DFT results

CoMnPt₆ (P4/mmm), V_Co⁰, periodic cell with 32 atoms by DFT (PBEsol) (remark: not the ground state; doubtful) → net spin moment of the cell 25.52 μB
PtSbSe (Pmn2₁) by r2SCAN meta-GGA → volume 22.6 Å³ per atom
CdI₆Sn₂ (C2/m), sheet, 1-layer slab by HSE06+D3 → cleavage energy 0.12 J/m²
Bi₂OS₂ (Cmc2₁) by optB88-vdW → calculated widest gap near the Fermi level 1.395 eV, calculated gap between filled and empty levels 1.395 eV; vs experimental value: Bi2OS2 (tetragonal layered, CeOBiS2 type, P4/nmm): band gap = 0.99 eV (powder, diffuse reflectance)
BaCl₄Pb(1 0 1) surface (P4/mmm), slab thickness = 4.1 Å by HSE06 hybrid DFT → electron affinity 3.43 eV
AlRu₄Ta₂Ti(112̄0) surface (R3̄m), slab thickness = 10.9 Å by rMS-RPBEl (remark: doubtful: it includes the strain energy of another functional's geometry) → surface energy 2.58 J/m²
TaMoNb4W10 (Amm2) by MS2 → density of states within about 0.4 eV of the Fermi level 0.461 states/eV per atom
TaNi4Ga (C2/m), (010) surface, 15.5 Å film by PET-OMat-S (machine-learned potential) → surface energy 2.16 J/m²
BaSn₂Te₃ (P1̄) by r2SCAN meta-GGA (remark: doubtful) → electron effective mass 0.17 electron masses
Ru4RhAl5 (P4/m) by r2SCAN meta-GGA → lattice constant a 6.673 Å, lattice constant c 2.973 Å, density 8.053 g/cm³, mean distance to the nearest neighbour 2.577 Å, shortest distance between two atoms 2.574 Å
I₆MnRb₂ (Fm3̄m) by r2SCAN meta-GGA → lattice constant a 11.35 Å, density 4.490 g/cm³, mean distance to the nearest neighbour 3.007 Å, mean distance from Rb to its 12 nearest neighbours 4.013 Å
tetradymite-type Sb2SeTe2 (R-3m), W substituting for Sb, 1 in 14 by rVV10 (remark: doubtful: the moment doesn't fit the electron count, so bands are partly filled on this k-mesh) → net spin moment of the cell 2.75 μB, largest spin moment on one atom 1.586 μB
Pt5Ni7 (C2/m), (001) surface, 5.5 Å film by HSE06 hybrid DFT (remark: doubtful: the cells may be in different spin or electronic states, so their differences needn't come from the stated change) → work function 4.77 eV
Au₇In₃ (P3̄c1), Cu_Au (next to 7 Au and 3 In), site fraction 1/42 by DFT (PBEsol) → density of states within about 0.4 eV of the Fermi level 0.241 states/eV per atom
IrTi₃Zr₂ (R3̄m) by r2SCAN+D3(BJ) → density of states within about 0.4 eV of the Fermi level 1.076 states/eV per atom
SiSn(0 0 1) surface (P4₃22), 5.9 Å thick hydrogen-passivated film by LAK → ionization energy 5.39 eV
Cu₂IrRh₃Sc₆ (Cm) by r2SCAN meta-GGA → density of states within about 0.4 eV of the Fermi level 0.539 states/eV per atom, energy of mixing from Sc3Ir2Cu and Sc3Rh2Cu in the Cmmm structure -3.461 meV/atom
Cr₅V₃ (Im3̄m), Vac_V⁰, periodic cell with 32 atoms by r2SCAN meta-GGA → density of states within about 0.4 eV of the Fermi level 0.839 states/eV per atom
CdSbTl, (010) film, t ≈ 10 Å, outermost Tl atoms replaced with In by vdW-DF-C09 → electron affinity 3.92 eV
Hf₂Si(1 0 0) surface (I4/mcm), slab thickness = 9.8 Å by DFT-LDA → calculated band gap 0.00 eV
InPd (Pm3̄m) by r2SCAN meta-GGA → density of states within about 0.4 eV of the Fermi level 0.311 states/eV per atom
AlB₆Hf₂(101̄0) surface (P6/mmm), slab thickness = 18.5 Å by DFT (PBEsol) → surface energy 3.61 J/m²
Al₃HfSc (C2) by vdW-DF3-opt2 (remark: doubtful: it includes the strain energy of another functional's geometry) → formation energy -0.40 eV per atom
InLa₂Rh₄Sn₃ (P4̄m2), In_Sn⁰ (4-fold site), periodic cell with 30 atoms by DFT (PBEsol) → density of states within about 0.4 eV of the Fermi level 0.717 states/eV per atom